Task: estimate the DFT-PBEsol result for Co3 Ni1 (P2/m).
Answer: volume 10.3 Å³/atom

Q: What does DFT-PBE give for ordered Ga$_{0.75}$Al$_{0.25}$N (Cm) (biaxially strained by -1% in the (010) plane)?
A: The volume is 11.3 Å³/atom.

When Ag2O (Pn-3m) is measured, the volume is 17.98 Å³/atom (diffraction).
Task: estimate the DFT-PBE result for cuprite-type silver oxide.
Answer: volume 18.8 Å³/atom

Q: What does r²SCAN+rVV10+SOC give for ordered Sn$_{0.375}$Ge$_{0.375}$Si$_{0.25}$ (P3m1)?
A: The volume is 26.1 Å³/atom.

Q: What does DFT-PBEsol give for Cu1 Hg1 O2 (P3m1)?
A: The volume is 13.6 Å³/atom.

Task: estimate the DFT (LDA) result for Ag1 Cu1 In4 (I422).
Answer: volume 19.6 Å³/atom

Task: estimate the DFT-PBEsol result for Ir1 Pt1 Si2 (Pmn2$_{1}$).
Answer: volume 14.5 Å³/atom

As measured, unstrained BaZrO3 (Pm-3m) has a volume of 14.73 Å³/atom (diffraction).
Task: estimate the rigid-ion Morse (force field) result for cubic perovskite barium zirconate (biaxially strained by +0.75% in the (001) plane).
Answer: volume 15.0 Å³/atom

Q: What does DFT-PBE give for C1 Si1 Ti2 (R$\bar{3}$m) (biaxially strained by +1.5% in the (10$\bar{1}$0) plane)?
A: The volume is 13.4 Å³/atom.

Task: estimate the PBE+U result for Ba1 Na2 O7 V2 (Cmcm).
Answer: volume 12.4 Å³/atom

Task: estimate the DFT-PBE result for As3 Bi1 Ca3 P2 Zn6 (P31m) (-0.8% [11$\bar{2}$0] uniaxial strain).
Answer: volume 21.7 Å³/atom

Task: estimate the rigid-ion Morse (force field) result for GeSi3O8 (C2/m) (+2% uniaxial strain along [001]).
Answer: volume 8.7 Å³/atom

When Bi2Te3 (R-3m) is measured, the volume is 33.87 Å³/atom (diffraction).
Task: estimate the PET-OMAD-S+D3(BJ) (machine-learned potential) result for Bi$_{2}$Te$_{3}$ (bismuth telluride) (Pnma).
Answer: volume 30.8 Å³/atom

Task: estimate the SevenNet-l3i5 (machine-learned potential) result for Cl3 Li1 Nb1 (P6$_{3}$/mmc).
Answer: volume 29.7 Å³/atom

Task: estimate the r²SCAN+rVV10 result for ordered Sn$_{0.125}$Ge$_{0.875}$Se (Cm) (biaxially strained by +2.4% in the (001) plane).
Answer: volume 25.1 Å³/atom

Task: estimate the PET-MAD-S 1.6 (machine-learned potential) result for TiNbSi2 (Immm).
Answer: volume 15.1 Å³/atom